DFT results

rev-vdW-DF2 gives Ge2BiSb3Te8 [Cm] (at 2 GPa) a volume of 30.5 Å3/atom.
SevenNet-0 (machine-learned potential) gives NaLaHf2O6 [Amm2] a volume of 13.9 Å3/atom.
r2SCAN+SOC gives ordered FeS0.5Se0.5 [P-6m2] (at 6 GPa) a volume of 12.8 Å3/atom.
MACE-MPA-0+D3(BJ) (machine-learned potential) gives Al2NP [R3m] a volume of 14.7 Å3/atom.
rigid-ion Morse (force field) gives ordered Mg0.75Zn0.25O [Pm-3m] (biaxial ε∥ = +2%, (001) plane) a volume of 9.7 Å3/atom.
DFT (PBEsol) predicts that CoNiSi2 [Pmm2] (-1.5% uniaxial strain along [001]) has a volume of 11.0 Å3/atom.
r2SCAN+rVV10 predicts that BaHgO2 [R-3m] has a volume of 23.4 Å3/atom. Experimentally, BaHgO2 (P6322) has a volume of 20.59 Å³/atom (diffraction).
DFT (PBE) gives YSc2In2N5 [Cmmm] a volume of 12.9 Å3/atom.
PET-OMat-S (machine-learned potential) gives Nb2CN [Pmmn] (+2% uniaxial deformation along [001]) a volume of 11.4 Å3/atom.
r2SCAN meta-GGA gives SnV2CGe2 [I-4m2] a volume of 18.0 Å3/atom.
MACE-MPA-0 (machine-learned potential) gives Ga2BP3 [Imm2] (biaxial ε∥ = -3%, (001) plane) a volume of 16.9 Å3/atom.
DFT (PBEsol) gives ScBa2NbO6 [P4/mmm] a volume of 13.9 Å3/atom.
DFT (PBE) gives Co6ZrSiGe5 [P6mm] (at 2.5 GPa) a volume of 12.9 Å3/atom.
RPBE predicts that CdHg2S3 [Imm2] has a volume of 27.0 Å3/atom.
DFT-LDA predicts that AlBN2 [P-62m] (at 1 GPa) has a volume of 10.4 Å3/atom.
DFT-LDA predicts that ScGe2SbTe5 [P3m1] has a volume of 27.8 Å3/atom.
MACE-MPA-0 (machine-learned potential) predicts that barium orthostannate [I4/mmm] has a volume of 17.0 Å3/atom. In experiments on Ba2SnO4 (I4/mmm), the volume is 16.17 Å³/atom (diffraction).
SevenNet-l3i5 (machine-learned potential) predicts that Na2PbSnO4 [P-6m2] (at 2.5 GPa) has a volume of 15.8 Å3/atom.
r2SCAN meta-GGA predicts that NbNiAl2 [I-4m2] has a volume of 14.6 Å3/atom.
r2SCAN+D3(BJ) gives ordered In0.75Ga0.25Te0.25Se0.75 [Pm] a volume of 29.8 Å3/atom.
SevenNet-l3i5 (machine-learned potential) gives Cr2HfCN2 [I4/mmm] (remark: not the ground state) a volume of 10.3 Å3/atom.
PET-OMat-S (machine-learned potential) gives LiAg [P3m1] (+3% uniaxial deformation along [11-20]) a volume of 17.6 Å3/atom. Experimentally, unstrained LiAg (Pm-3m) has a volume of 15.90 Å³/atom (diffraction).
DFT-LDA gives Ag2In2Si [Cm] (at 16 GPa) a volume of 16.5 Å3/atom.
DFT (PBEsol) gives TaSnS2 [P6_3/mmc] (biaxial ε∥ = +2%, (0001) plane) a volume of 21.0 Å3/atom. When unstrained TaSnS2 (P63/mmc) is measured, the volume is 20.49 Å³/atom (diffraction).